{"compound": "TaRuCoGa", "space_group": "P4/nmm", "method": "HSE03", "calculated band gap [eV]": 0.00}
{"compound": "Gd2Au2In", "space_group": "P4/mbm, tetragonal", "method": "HSE12s", "calculated band gap [eV]": 0.00}
{"compound": "CdZn3Te4", "space_group": "I-42m, tetragonal", "method": "DFT-HSE06", "calculated band gap [eV]": 1.93}
{"compound": "Mg3WCu12", "space_group": "P4/mmm, tetragonal", "method": "DFT-PBEsol", "calculated band gap [eV]": 0.00}
{"compound": "C3H6O", "space_group": "P21/c", "system": "at 3 GPa", "method": "PBE0-1/3", "calculated band gap [eV]": 6.89}
{"compound": "YGaCl6", "space_group": "R-3, rhombohedral", "method": "DD-r2SCANH", "calculated band gap [eV]": 5.53}
{"compound": "elpasolite cesium sodium scandium chloride", "method": "DFT-HSE06", "calculated band gap [eV]": 5.56}
{"compound": "C4Cl4S3", "space_group": "P-1, triclinic", "system": "biaxially strained by -1.5% in the (001) plane", "method": "r2SCAN+D3(BJ)", "calculated band gap [eV]": 1.96}
{"compound": "RuIn3", "space_group": "P42/mnm, tetragonal", "system": "biaxially strained by +2% in the (110) plane", "method": "DFT-r2SCAN", "calculated band gap [eV]": 0.33}
{"compound": "Mn2Cl2BrI", "space_group": "Cm, monoclinic", "system": "120° spin spiral", "method": "DFT-HSE06", "calculated band gap [eV]": 3.47}
{"compound": "β-tellurium dioxide", "space_group": "Pbca, orthorhombic", "method": "HSE06+D3", "calculated band gap [eV]": 3.45, "observed": "optical gap 3.7 eV (optical absorption)"}
{"compound": "Au2HgSiSe4", "space_group": "I-42m", "method": "WC", "calculated band gap [eV]": 0.00}
{"compound": "Hf5ZrS3", "space_group": "R3", "method": "DFT-r2SCAN", "calculated band gap [eV]": 0.00}
{"compound": "NiTi2Te4", "space_group": "C2/m, monoclinic", "method": "HSEsol+SOC", "calculated band gap [eV]": 0.00}
{"compound": "Hf3Se2Te4", "space_group": "P-3m1, trigonal", "method": "HSEsol+SOC", "calculated band gap [eV]": 0.00}
{"compound": "SnPbSi4CGe5", "space_group": "R3, rhombohedral", "system": "biaxially strained by +2.4% in the (0001) plane", "method": "DFT-HSE06", "calculated band gap [eV]": 0.00}